Calculated properties

According to HSE06 hybrid DFT, tetragonal B2CS [I-42d, tetragonal] has a computed bandgap of 2.24 eV.

According to HSE06 hybrid DFT, monoclinic Cu2HgSSe3Si [Cm, monoclinic] has an atomic volume of 21.9 Å³/atom.

According to HSE06 hybrid DFT, rhombohedral C2TiV2 [R-3m, rhombohedral] has a formation energy per atom of -0.81 eV atom⁻¹.

At the r²SCAN+D3(BJ) level, monoclinic Pt2S2Se4Sn [Cm, monoclinic] shows an atomic volume of 22.2 Å³/atom.

At the PET-OMat-S (machine-learned potential) level, cubic GePdTi [F-43m, cubic] (+1.5% (110) biaxial strain) (remark: without LO-TO splitting) shows a highest optical phonon frequency at Γ of 239 cm⁻¹.

At the SCAN+rVV10 level, beta-gallium monoselenide (P63/mmc before relaxation) shows a formation energy per atom of -0.60 eV atom⁻¹. As measured, GaSe (phase not stated) has a formation enthalpy of -145 kJ/mol (single crystal, 298.15 K, combustion and synthesis calorimetry).

According to optB86b-vdW, hexagonal Ag5Zn [P-6m2, hexagonal] has an atomic volume of 16.7 Å³/atom.

At the r2SCAN meta-GGA level, monoclinic AlGaHgSe2 [C2/m, monoclinic] shows an orientationally averaged effective hole mass (harmonic average) of 0.522 m_e, a polycrystalline shear modulus in the Voigt-Reuss-Hill approximation of 10.48 GPa, a Young's modulus E in the Hill approximation of 26.69 GPa, a highest Γ-point phonon frequency of the simulation cell of 398.7 cm⁻¹, an energy of mixing ΔE_mix (reference states: HgGa2Se2 and HgAl2Se2, both in space group C2/m) of -16.78 meV per atom and a Poisson's ratio (Hill) of 0.273.

At the HSE06 hybrid DFT level, rhombohedral F3O3Rb3W [R3, rhombohedral] shows a computed bandgap of 6.16 eV.

At the AM05 level, LuIr [P63/mmc] (-1.2% uniaxial strain along [0001]) shows an atomic volume of 21.2 Å³/atom. In the lab, unstrained LuIr (Pm-3m) shows a volume of 18.50 Å³/atom (diffraction).

At the MS-PBEl level, monoclinic GeLi2S2Se2Zn [C2, monoclinic] (remark: doubtful) shows an orientationally averaged effective hole mass (harmonic average) of 0.694 m_e.

According to HSE06 hybrid DFT, tetragonal Cl2F4Rb2S [I4/m, tetragonal] has a formation energy per atom of -1.73 eV atom⁻¹.

At the r²SCAN-L level, cubic Re3Sn [Pm-3n, cubic] shows a density of states within about 0.2 eV of the Fermi energy of 1.062 states/eV per atom.

At the DFT-LDA level, monoclinic Ga3In2P4Sb [Cm, monoclinic] shows a computed min. direct gap of 0.433 eV.

At the r2SCAN meta-GGA level, tetragonal platinous sulfide (-1% [100] uniaxial strain) shows a softest optical mode frequency at q = 0 (negative if unstable) of 108.6 cm⁻¹.

At the DFT (PBEsol) level, Ti2Ni [I4/mmm] (+1.2% biaxial strain in the (001) plane) (remark: without LO-TO splitting) shows a highest optical phonon frequency at Γ of 325 cm⁻¹.

At the r2SCAN meta-GGA level, RbCl2F [P4/mmm] (-0.5% uniaxial strain along [100]) shows an atomic volume of 26.9 Å³/atom.

At the HSE06 hybrid DFT level, tetragonal RuTa2Ti2 [I4/mmm, tetragonal] shows an atomic volume of 16.4 Å³/atom.

At the rVV10 level, tetragonal Pb7SnTe8 [P4/mmm, tetragonal] shows an electron effective mass m* of 0.12 m_e.

According to SevenNet-l3i5 (machine-learned potential), tetragonal O4PV [I41/amd, tetragonal] has an atomic volume of 10.3 Å³/atom. Experimentally, O4PV (Cmcm) has a volume of 10.65 Å³/atom (diffraction).

According to r²SCAN+rVV10, trigonal S2Se4Ti3 [P3m1, trigonal] (remark: without LO-TO splitting) has a highest optical phonon frequency at Γ of 363 cm⁻¹.

According to GFN1-xTB (tight binding), rhombohedral Ag4I5Li [R-3m, rhombohedral] has a softest optical mode frequency at q = 0 (negative if unstable) of 31.61 cm⁻¹.

At the DFT (PBEsol) level, orthorhombic GeO8SiSr4 [F222, orthorhombic] shows a softest optical mode frequency at q = 0 (negative if unstable) of 69.92 cm⁻¹.

According to rVV10, ZrTi2Te6 [P-31m] has a softest optical mode frequency at q = 0 (negative if unstable) of 70.77 cm⁻¹.